Simulation summary

compound  space group  system  theory  remark  result  observed
Ti6AlGe  P-6m2  (0001) surface  r2SCAN meta-GGA  -  E_surf 2.05 J/m2  -
ZnAl2SiN4  Pnma, #62  -  r2SCAN meta-GGA  -  net magnetic moment μ 0.00 μB per atom  -
KGdSiO4  Pnma  -  r2SCAN meta-GGA  the magnetic order is undecided  maximum local magnetic moment 6.85 Bohr magnetons; magnetisation μ0M 0.78 T; lowest energy among non-FM spin configurations, referenced to FM 0.0 meV per magnetic atom  -
NbSb2  C2/m  -  DFT (PBEsol)  -  net magnetic moment μ 0.00 μB per atom  -
olivine-type Ca2SiSe4  -  -  HSEsol  -  calculated minimum direct energy gap 3.41 eV; crystallographic density Dx 3.63 g/cm³; formation energy with respect to competing phases 6 meV per atom  -
Ir2Ge3  P63/mmc  -  r2SCAN meta-GGA  -  bulk elastic modulus 176 GPa  -
ordered MgTe0.25S0.75  Pmn21, #31  -  r2SCAN meta-GGA  -  crystallographic density Dx 2.66 g/cm³; formation energy with respect to competing phases 39 meV per atom; crystal binding energy relative to isolated atoms 3.73 eV atom⁻¹  -
WNiB (112)  Pnma, #62  no spin  r2SCAN meta-GGA  -  workfunction 4.99 eV  -
LuZr2As3  P63/mmc, #194  -  r2SCAN meta-GGA  -  net magnetic moment μ 0.00 μB per atom  -
Hf15ReC16  Im-3m, #229  -  r2SCAN meta-GGA  -  mean atomic volume 12.3 Å³ per atom  -
ordered AlSb0.125P0.875  P3m1, #156  -  HSE06 hybrid DFT  -  formation enthalpy -0.65 eV atom⁻¹  -
K16Sr2Mg9NF35  Imm2  -  HSE06 hybrid DFT  -  calculated band gap with SOC 3.17 eV  -
Y2CrO6  P21/m, #11  -  HSE06 hybrid DFT  -  calculated minimum direct energy gap 3.32 eV  -
K2Pb2O3  I213  -  r2SCAN meta-GGA  -  vertical energy spacing from the valence band edge to the next band below 1.59 eV  -
Sr2Mn2O5  Pbam  -  r2SCAN meta-GGA  -  rigidity modulus 85 GPa; E 206 GPa  -
TlIn11Si12Se36  P321, #150  -  HSE06+D3  -  formation enthalpy -0.58 eV atom⁻¹  -
Ag4Cd2Al3  Amm2  (011) surface  r2SCAN meta-GGA  -  E_surf 0.73 J/m2  -
Ba7Cu8HgSi16O48  P1, #1  -  HSE06 hybrid DFT  -  formation enthalpy -2.50 eV atom⁻¹  -
BaHfN2  P4/nmm, #129  -  r2SCAN meta-GGA  -  crystallographic density Dx 7.97 g/cm³; formation energy with respect to competing phases -115 meV per atom; crystal binding energy relative to isolated atoms 6.07 eV atom⁻¹  -
RbHf4N5  R-3m  -  DFT (PBEsol)  -  bulk elastic modulus 178 GPa  -
Na3CoPt2Sn3  P-62m, #189  -  r²SCAN+rVV10  -  crystallographic density Dx 8.01 g/cm³; formation energy with respect to competing phases 215 meV per atom; crystal binding energy relative to isolated atoms 3.64 eV atom⁻¹; DOS at the Fermi level 0.39 per eV per atom  -
MoB  Pnma, #62  -  r2SCAN meta-GGA  -  mean atomic volume 10.3 Å³ per atom  MoB (I41/amd): volume 10.23 Å³/atom (diffraction)
Sn12Ge11TeO48  P1, #1  -  B3LYP  -  formation enthalpy -1.56 eV atom⁻¹  -
LaCoN2  P4/nmm  -  r2SCAN meta-GGA  -  net magnetic moment μ 0.00 μB per atom  -